Within PBEsol, manganese gallium nitride (Pm-3m, cubic) is found to have a volume of 10.3 A^3/atom. When it is measured, the volume is 11.85 Å³/atom (diffraction).